{"formula": "TaSi4C5", "sg": "Cm", "xc": "rev-vdW-DF2", "remark": "doubtful: it includes the strain energy of another functional's geometry", "heat of formation [eV atom⁻¹]": -0.12}
{"formula": "Bi2Ni2TiSr", "sg": "R3m", "case": "+0.8% biaxial strain in the (0001) plane", "xc": "DFT (LDA)", "remark": "doubtful", "density of states N(E) averaged over approximately EF ± 0.2 eV [states/eV per atom]": 0.225}
{"formula": "Cs6S2ICl", "sg": "P-6m2", "xc": "SevenNet-l3i5 (machine-learned potential)", "elastic stiffness constant C11 [GPa]": 20.54, "elastic stiffness constant C12 [GPa]": 27.43, "elastic stiffness constant C13 [GPa]": 22.47, "elastic stiffness constant C33 [GPa]": 42.47, "elastic stiffness constant C44 [GPa]": 2.01}
{"formula": "wurtzite MgO", "sg": "P6_3mc", "xc": "PBEsol+D3", "electron effective mass m* [mₑ]": 0.32}
{"formula": "ScAlO3", "sg": "C2/m", "experiment": "ScAlO3 (Pnma): volume 9.30 Å³/atom (283 K, diffraction)", "xc": "RPBE", "mean atomic volume [Å³ per atom]": 11.7}
{"formula": "alpha-Sn", "sg": "Fd-3m", "experiment": "volume 34.19 Å³/atom (diffraction)", "xc": "DFT (LDA)", "mean atomic volume [Å³ per atom]": 34.0}
{"formula": "FeY2BaO5", "sg": "Immm", "xc": "SevenNet-0 (machine-learned potential)", "Voigt–Reuss–Hill shear modulus [GPa]": 49.58, "VRH Young's modulus [GPa]": 129.2, "Poisson's ratio νH in the Hill approximation": 0.303, "longitudinal wave velocity of the polycrystalline aggregate [km/s]": 5.520, "transverse elastic wave velocity in the polycrystal [km/s]": 2.937, "elastic Debye temperature θD [K]": 400.9}
{"formula": "rock-salt SnTe", "sg": "Fm-3m", "case": "+2.4% uniaxial strain along [110]", "experiment": "unstrained SnTe (Fm-3m): volume 31.55 Å³/atom (diffraction)", "xc": "vdW-DF-cx", "mean atomic volume [Å³ per atom]": 31.7}
{"formula": "GeS", "sg": "R3m", "xc": "MACE-MPA-0 (machine-learned potential)", "Voigt–Reuss–Hill shear modulus [GPa]": 20.29, "VRH Young's modulus [GPa]": 53.02, "elastic stiffness constant C11 [GPa]": 90.15, "elastic stiffness constant C12 [GPa]": 32.67, "elastic stiffness constant C13 [GPa]": 37.61, "elastic stiffness constant C33 [GPa]": 43.60}
{"formula": "InNi2Sc", "sg": "Fm-3m", "xc": "DFT-PBEsol", "density of states N(E) averaged over approximately EF ± 0.2 eV [states/eV per atom]": 0.638, "Fermi velocity averaged over the Fermi surface [10⁵ m/s]": 4.831}
{"formula": "strontiofluorite (SrF2)", "case": "+1% biaxial strain in the (001) plane", "experiment": "unstrained SrF2 (Fm-3m): density 4.24 g/cm³ (theoretical full density)", "xc": "DFT-PBE", "ρ_calc [g/cm3]": 4.117, "mean nearest-neighbour distance [Å]": 2.544, "min. F–1NN distance [Å]": 2.544, "distance from F to its farthest first-shell neighbor [Å]": 2.544, "strain perpendicular to the (001) plane [%]": -0.659}
{"formula": "WNbCN", "sg": "P3m1", "case": "+0.75% biaxial strain in the (0001) plane", "xc": "DFT-r2SCAN", "density of states N(E) averaged over approximately EF ± 0.2 eV [states/eV per atom]": 0.116}
{"formula": "zinc-blende SiGe", "sg": "F-43m", "experiment": "Si0.5Ge0.5 (alloy, amorphous): optical gap 1.45 eV (film, hydrogenated a-Si,Ge:H, about 50 at.% Ge, glow discharge, Tauc plot)", "xc": "DFT-PBE", "calculated band gap Eg [eV]": 0.64}
{"formula": "GaInN2", "sg": "P3m1", "case": "-3% biaxial strain in the (11-20) plane", "xc": "DFT-PBE", "lattice parameter a [Å]": 3.345, "c [Å]": 5.395, "ρ_calc [g/cm3]": 6.572, "mean nearest-neighbour distance [Å]": 1.987, "min. Ga–1NN distance [Å]": 1.918, "distance from Ga to its farthest first-shell neighbor [Å]": 2.048}
{"formula": "MoHf2N3", "sg": "P-3m1", "case": "on the lattice of Ti2MoN3", "xc": "DFT-r2SCAN", "mean nearest-neighbour distance [Å]": 2.129, "average nearest-neighbor distance at the 6-coordinate Hf site [Å]": 2.136}
{"formula": "SiSn", "sg": "Cm", "xc": "PBE0", "calculated smallest valence-to-conduction band gap at the same k-point [eV]": 1.139}